| Compound | Space group | System | Method | Remark | Result | measured |
|---|---|---|---|---|---|---|
| orthorhombic Ge3C2(110) | Imm2 | 8.1 Å thick layer | DFT-LDA | - | E_vac − E_CBM 4.51 eV | - |
| tetragonal Ti2Co2Cu2GaAl | P-4m2 | neutral gallium-on-copper antisite defect (Ga_Cu), 32-atom simulation cell | r2SCAN+SOC | - | density of electronic states g(E) within roughly 0.4 eV on either side of the Fermi level 0.681 states/eV per atom | - |
| tetragonal Ga2Te5 | I4/m | gallium-site ruthenium (Ru_Ga), 1 of 8 replaced | r2SCAN meta-GGA | - | calculated maximum bandgap in the neighbourhood of the Fermi energy 0.518 eV; calculated HOMO-LUMO gap 0.000 eV | Ga2Te5 (I4/m): smallest direct gap = 1.36 eV (film, optical absorption corrected for scattering) |
| triclinic Ag4Al5(100) | P-1 | 4.0 Å thick layer | DFT (PBEsol) | - | surface energy γ 1.18 J/m² | - |
| tetragonal ScNb2Si2 | P4/mbm | - | r2SCAN meta-GGA | - | unit-cell parameter a 6.898 angstrom; lattice parameter c 3.455 angstrom | - |
| orthorhombic SrCu | Pnma | - | DFT (PBEsol) | - | density of electronic states g(E) within roughly 0.4 eV on either side of the Fermi level 0.553 states/eV per atom | - |
| MgPtAs | F-43m | (110) surface, 12.8 Å film | HSE06 hybrid DFT | - | calculated electronic band gap 0.00 eV | - |
| monoclinic Ag2CdSiS3Se(010) | Cm | 3.9 Å thick layer | r2SCAN+rVV10 | - | E_vac − E_VBM 5.82 eV | - |
| tetragonal NaAg4Cl5(100) | I4/mmm | 7.7 Å thick layer | PET-MAD-S 1.6+D3(BJ) (machine-learned potential) | - | surface energy γ 0.52 J/m² | - |
| orthorhombic K2PdS2 | Immm | palladium-site antimony (Sb_Pd), 1 of 7 replaced | HSE06 hybrid DFT | - | calculated maximum bandgap in the neighbourhood of the Fermi energy 1.224 eV; calculated HOMO-LUMO gap 1.224 eV; net spin magnetization integrated over the cell 1 Bohr magnetons; largest on-site spin moment 0.245 Bohr magnetons | - |
| Ru3Sn7 | Im-3m | Ag substituting for Sn (7-fold site), 1 in 28 | r2SCAN+D3(BJ)-ATM | doubtful | substitution energy E_sub 1.81 eV | - |
| Sc4Ni5Zn | P4/mmm | (110) surface, 4.4 Å film | HSE06 hybrid DFT | - | calculated electronic band gap 0.00 eV | - |